Task: estimate the WC result for RbO3Br in R3m.
Answer: theoretical energy band gap 3.95 eV

Task: estimate the HSE06@PBE result for the (010) surface of ZnSiS3 in Cc (5.6 Å film).
Answer: theoretical energy band gap 2.77 eV

Task: estimate the PBE+D3(BJ)+SOC result for a two-dimensional crystal of Cd2AsI in P3m1 (2 layers) (remark: doubtful: so small a gap may close between the k-points).
Answer: theoretical energy band gap 0.07 eV

Task: estimate the HSE06@PBE result for orthorhombic tridymite (SiO2) in C2221.
Answer: theoretical energy band gap 7.42 eV
Experimentally, SiO2 (quartz, P3121) has a band gap of 9.0 eV (approximate).

Task: estimate the LDA result for Sn4Se7S in P1.
Answer: theoretical energy band gap 1.04 eV

Q: What does HSE06@PBE give for ZrSi2N4 in I-42d?
A: The theoretical energy band gap is 4.20 eV.

Q: What does HSEsol give for Ti2SnSiO8 in I-4m2?
A: The theoretical energy band gap is 3.74 eV.

Q: What does HSE06 give for the (11-20) surface of Pb3S2Se in P-3m1 (4.3 Å film)?
A: The theoretical energy band gap is 2.37 eV.

Task: estimate the HSE06@PBE result for a two-dimensional crystal of 2H-molybdenum ditelluride (3 layers).
Answer: theoretical energy band gap 1.26 eV
In experiments on MoTe2 (P63/mmc), the optical gap is 1.07 eV (film, 2 layers, room-temperature photoluminescence).

Task: estimate the PBE0 result for YScInGaN4 in P2/m.
Answer: theoretical energy band gap 3.52 eV

Task: estimate the HSE06@PBE result for a two-dimensional crystal of In3Se2S in Cm (1 layer).
Answer: theoretical energy band gap 2.40 eV

Task: estimate the r²SCAN+D3(BJ) result for Al6Ga2Te3Se5 in Pm.
Answer: theoretical energy band gap 1.28 eV

Task: estimate the r²SCAN result for the (010) surface of MgAl5 in C2/m (5.8 Å film).
Answer: theoretical energy band gap 0.00 eV

Q: What does PBE+D3(BJ) give for the (10-11) surface of akimotoite (magnesium metasilicate) in R-3 (8.0 Å film)?
A: The theoretical energy band gap is 3.16 eV.
When bulk MgSiO3 (enstatite, Pbca) is measured, the band gap is 8.8 eV (300 K, normal-incidence specular reflectance).

Task: estimate the HSE06 result for a two-dimensional crystal of Mo4SeS3Te4.
Answer: theoretical energy band gap 1.77 eV

Task: estimate the r²SCAN result for the (101) surface of LaMn2Si2 in I4/mmm (3.7 Å film).
Answer: theoretical energy band gap 0.00 eV